Task: estimate the PBEsol+DMFT result for hexagonal AgRhO2 (P63/mmc).
Answer: largest lasting magnetic moment of any d shell in the paramagnetic regime 0.000 μB and highest instantaneous on-site magnetic moment of the d electrons 1.000 μB

Task: estimate the PET-OMat-S (machine-learned potential) result for trigonal Ga6P2AsSb3 (P3m1).
Answer: enthalpy of formation -0.2 eV atom⁻¹

Q: What does r2SCAN give for orthorhombic Cd2Hg2SSe2Te (Amm2)?
A: The B_0 is 49 GPa.

Q: What does PBEsol give for LaLuV2O8 (I-4m2)?
A: The softest optical mode frequency at q = 0 (negative if unstable) is 73.04 1/cm, the mean electronic dielectric constant ε_∞ is 4.385, the directionally averaged long-wavelength refractive index is 2.094 and the linear birefringence (e-ray index minus o-ray index) is 0.209.

Q: What does PET-OMat-S (machine-learned potential) give for orthorhombic Y2Ir2In (Immm)?
A: The softest optical mode frequency at q = 0 (negative if unstable) is 77.13 1/cm.

Q: What does r2SCAN give for monoclinic Ni2Pt2Al (C2/m)?
A: The N(E) within ~0.4 eV of E_F is 1.078 states/eV per atom, the highest Γ-point phonon frequency of the simulation cell is 331.3 1/cm and the energy relative to the composition-weighted average of Ni4Al and Pt4Al in their I4/m forms is -83.91 meV atom⁻¹.

Q: What does HSE06 give for tetragonal Sc3Ni2Zn (P4/mmm) (+2.4% equibiaxial strain in (100), other strain components zero)?
A: The softest optical mode frequency at q = 0 (negative if unstable) is 84.74 1/cm.

In experiments on Ba3V2O8 (R-3m) at ambient pressure, the band gap is 3.57 eV (powder, UV-vis diffuse reflectance).
Task: estimate the HSE06 result for Ba3V2O8 (R-3m) (at 8 GPa).
Answer: calculated energy band gap 5.5 eV

Q: What does r2SCAN give for rhombohedral CdZn4Se4Te (R3m) (at a pressure of 1.5 GPa)?
A: The calculated energy band gap is 0.3 eV.

Q: What does PBEsol give for BaMg3 (P63/mmc) (on the lattice of CaMg3)?
A: The calculated energy band gap is 0.0 eV.

Task: estimate the PBEsol result for orthorhombic Sc2Se2Te (Immm).
Answer: calculated minimum vertical band gap 1.088 eV

Q: What does PBEsol give for orthorhombic Ir2PdCd3 (Cmmm) (remark: without LO-TO splitting)?
A: The highest phonon wavenumber at q = 0 (without LO–TO splitting) is 198 1/cm.

Q: What does r2SCAN give for orthorhombic SrSnO3 (Imma) (sheared by +0.75% between the [010] and [100] axes)?
A: The E_strain is 0.127 meV atom⁻¹ and the shear component of the stress tensor is 0.413 GPa.

Q: What does PBEsol give for monoclinic LaAuSO2 (P21)?
A: The ε_s is 13.

Task: estimate the HSE06 result for tetragonal NbCo3Al2 (P4/mmm).
Answer: softest optical mode frequency at q = 0 (negative if unstable) 140.6 1/cm

Q: What does r2SCANh give for tetragonal PbTa2O6 (P4/mmm)?
A: The average volume per atom is 14 A^3/atom.

Task: estimate the r2SCAN result for monoclinic Ag2Al2S3Se (C2).
Answer: softest optical mode frequency at q = 0 (negative if unstable) 29.90 1/cm, mean electronic dielectric constant ε_∞ 5.474 and directionally averaged long-wavelength refractive index 2.340

Q: What does PBEsol give for Ta2Ga5Co (C222) (remark: doubtful: it relaxed to a cell whose proportions differ from the given one's by over 8%)?
A: The average volume per atom is 15 A^3/atom.

Task: estimate the SCAN result for cubic VFe3 (Pm-3m) (under uniaxial strain of +1% in the [111] direction, other dimensions fixed) (remark: doubtful).
Answer: N(E) within ~0.2 eV of E_F 0.879 states/eV per atom, mean magnitude of the group velocity on the Fermi surface 2.374 10⁵ m/s, electron spin polarization in an energy window around E_F -92.93 %, largest local spin magnetic moment μ_spin 2.343 μB, E_strain 0.234 meV atom⁻¹ and longitudinal stress in uniaxial tension (+) or compression (−) -0.393 GPa

Task: estimate the LDA result for rhombohedral ZnIn4N4S (R3m) ((0001) in-plane biaxial strain of -2%).
Answer: calculated energy band gap 0.0 eV

Task: estimate the LDA (VWN) result for cubic Sr3PbS4 (Pm-3m).
Answer: direction-averaged hole mass m_h (harmonic mean) 0.146 m₀

Q: What does PBEsol give for rhombohedral Sr2MgAu (R3m)?
A: The N(E) within ~0.2 eV of E_F is 0.713 states/eV per atom, the mean magnitude of the group velocity on the Fermi surface is 4.611 10⁵ m/s, the arithmetic mean of the Voigt and Reuss shear moduli is 7.01 GPa, the polycrystalline Young's modulus (Hill) is 18.90 GPa, the second-order elastic constant C11 is 40.27 GPa and the second-order elastic constant C12 is 27.70 GPa.

Q: What does PBEsol give for monoclinic K2YCoO4 (Pm)?
A: The arithmetic mean of the Voigt and Reuss shear moduli is 24.17 GPa, the polycrystalline Young's modulus (Hill) is 64.72 GPa, the highest Γ-point phonon frequency of the simulation cell is 626.2 1/cm, the largest local spin magnetic moment μ_spin is 1.534 μB, the isotropic Poisson ratio (VRH) is 0.339 and the longitudinal sound speed in the polycrystalline material is 4.903 km s⁻¹.

Task: estimate the WC result for tetragonal BaIr2As2 (I4/mmm).
Answer: N(E) within ~0.2 eV of E_F 0.559 states/eV per atom

Q: What does WC give for La2Y2PSbBi2 (P2/m) (remark: doubtful: it includes the strain energy of another functional's geometry)?
A: The energy relative to the composition-weighted average of La4PSbBi2 and Y4PSbBi2 in their P2/m forms is 20.80 meV atom⁻¹.

Q: What does r2SCAN give for NaGeAs (R3m)?
A: The Tr(κ_L)/3 at 300 K is 5.215 W/(m K), the lattice contribution to the thermal conductivity normal to the c axis at 300 K is 6.835 W/(m K) and the orientation-averaged phonon thermal conductivity at 300 K for isotopically pure material is 5.341 W/(m K).

Q: What does SG4 give for trigonal Sn2Ge7Si3 (P3m1) (remark: without LO-TO splitting)?
A: The highest phonon wavenumber at q = 0 (without LO–TO splitting) is 444 1/cm.

Q: What does TASK give for SrBaNI (P-6m2)?
A: The calculated minimum vertical band gap is 2.646 eV.

Q: What does SevenNet-0 (machine-learned potential) give for rhombohedral CoPt2NiSi2 (R3m) ((0001) in-plane biaxial strain of -0.75%) (remark: doubtful: it relaxed to a cell whose proportions differ from the given one's by over 8%; without LO-TO splitting)?
A: The highest phonon wavenumber at q = 0 (without LO–TO splitting) is 357 1/cm.

Task: estimate the rVV10 result for hexagonal HfSSe (P63mc).
Answer: average volume per atom 25 A^3/atom

Task: estimate the LDA result for tetragonal TiCoAl (I4mm).
Answer: softest optical mode frequency at q = 0 (negative if unstable) 195.2 1/cm

Q: What does PBEsol give for tetragonal Ag2GaAlS4 (I-4)?
A: The Debye temperature Θ_D from the average sound velocity is 269.4 K.